HISS run on Ag2P2O7 (space group C2/m) finished: volume per atom = 13 Å³/atom
rVV10 run on ScBiSb2Te6 (space group R3m) finished: volume per atom = 34 Å³/atom
DFT (PBEsol) run on KAgO2 (space group Pmmm) finished: volume per atom = 15 Å³/atom
optB88-vdW run on Ba2Zn2SiPb (space group Amm2) finished: volume per atom = 31 Å³/atom
PET-OMAD-S (machine-learned potential) run on MoAs2 (space group C2/m), C2 before optimization finished: volume per atom = 17 Å³/atom [expt.: MoAs2 (C2): volume = 16.77 Å³/atom (diffraction)]
DFT (r2SCAN) run on NiAs-type SnCu (space group P63/mmc), +2.4% biaxial strain in the (10-10) plane finished: volume per atom = 19 Å³/atom [expt.: unstrained SnCu (P63/mmc): volume = 19.33 Å³/atom (diffraction)]
DFT (r2SCAN) run on B5N2P2As (space group Imm2) finished: volume per atom = 10 Å³/atom
DFT-LDA run on Zr3PtNi2Zn3 (space group P-62m) finished: volume per atom = 15 Å³/atom
DFT-LDA run on B19 WIr, (001) biaxial strain, ε = +0.8% finished: volume per atom = 15 Å³/atom [expt.: unstrained WIr (Pmma): volume = 14.78 Å³/atom (diffraction)]
MACE-MPA-0 (machine-learned potential) run on MgAgAs-type ScAuSn, under 2 GPa pressure finished: volume per atom = 23 Å³/atom [expt.: ScAuSn (F-43m) at ambient pressure: volume = 22.04 Å³/atom (diffraction)]
DFT-LDA run on IrRh2 (space group I4/mmm) finished: volume per atom = 13 Å³/atom
DFT (PBEsol) run on LuInSe2 (space group R3m) finished: volume per atom = 26 Å³/atom
rev-vdW-DF2 run on ZnCdHg2SeTe3 (space group Pmm2) finished: volume per atom = 32 Å³/atom
hybrid DFT (HSE06) run on hexagonal HfB2, uniaxial strain ∥ [11-20]: +1.5% finished: volume per atom = 10 Å³/atom [expt.: unstrained HfB2 (P6/mmm): volume = 9.90 Å³/atom (diffraction)]
DFT (PBEsol) run on CaB2SnO6 (space group R-3c) finished: volume per atom = 11 Å³/atom [expt.: CaB2SnO6 (R-3): volume = 10.96 Å³/atom (diffraction)]
hybrid DFT (HSE06) run on Pt2AgAu (space group P2/m) finished: volume per atom = 16 Å³/atom
DFT-LDA run on NiAs-type IrSn (space group P63/mmc) finished: volume per atom = 19 Å³/atom [expt.: volume = 19.05 Å³/atom (diffraction)]
PET-OMat-S (machine-learned potential) run on diamond (C), uniaxial strain ∥ [110]: -1.5% finished: volume per atom = 6 Å³/atom [expt.: unstrained C (Fd-3m): volume = 5.67 Å³/atom (323 K, diffraction)]
hybrid DFT (HSE06) run on Ti4PdPt3Ge4 (space group P-43m) finished: volume per atom = 17 Å³/atom
HSE12s run on Cs2Hg3Pb2S8 (space group P-1) finished: volume per atom = 32 Å³/atom
rVV10 run on MgSnS2 (space group P6_3mc) finished: volume per atom = 26 Å³/atom
MACE-MPA-0 (machine-learned potential) run on Ba2SrCaS4 (space group P2/m) finished: volume per atom = 30 Å³/atom
DFT (PBEsol) run on FePTe (space group P2_1/c) finished: volume per atom = 16 Å³/atom
hybrid DFT (HSE06) run on Ga4NAs2Sb (space group I-42m), under 0.5 GPa pressure finished: volume per atom = 20 Å³/atom
DFT (r2SCAN) run on Sn2Si3 (space group Imm2) finished: volume per atom = 26 Å³/atom
OFR2 run on MgTaRh2 (space group I4/mmm) finished: volume per atom = 15 Å³/atom
DFT (PBEsol) run on MgCa2S3 (space group Immm) finished: volume per atom = 21 Å³/atom
DFT (PBEsol) run on Hf3NbRu2 (space group I-4m2) finished: volume per atom = 18 Å³/atom
OFR2 run on HfTiNbN3 (space group I4mm), under 1.5 GPa pressure finished: volume per atom = 11 Å³/atom
OFR2 run on ScIrSi3 (space group I4mm) finished: volume per atom = 16 Å³/atom
SG4 run on Ag2PdSn (space group Amm2) finished: volume per atom = 18 Å³/atom
DFT (PBEsol) run on Ge4Si3C (space group Pm), -1.2% biaxial strain in the (100) plane finished: volume per atom = 18 Å³/atom